Computed values

At the SevenNet-l3i5 (machine-learned potential) level, Ni3Pb2S2 (space group R-3m, No. 166) shows a volume of 18.2 Å³/atom. Experiment gives it a volume of 17.51 Å³/atom (diffraction).